PBEsol run on CaMg2SbAs (P-3m1, No. 164), 2/2 SL finished: mean atomic volume = 25.4 Å^3/atom
LDA run on MoTaCN (P4/mmm, No. 123) finished: mean atomic volume = 10.2 Å^3/atom
LDA run on B2 WMo (Pm-3m) finished: mean atomic volume = 15.2 Å^3/atom
PET-OMAD-S (machine-learned potential) run on zinc-blende gallium monoarsenide finished: mean atomic volume = 22.7 Å^3/atom; vs measured: volume = 22.59 Å³/atom (diffraction)